Benchmark for CeCo2Ge2 (I4/mmm)

Lattice constant c: expt.: 10.17 Å (CeAl2Ga2 type); 10.23 Å (ThCr2Si2-type tetragonal, 300 K, powder x-ray diffraction) | calculated: PBEsol 9.842 Å
Lattice constant a: expt.: 4.09 Å (ThCr2Si2-type tetragonal, 300 K, powder x-ray diffraction); 4.071 Å (CeAl2Ga2 type) | calculated: PBEsol 3.999 Å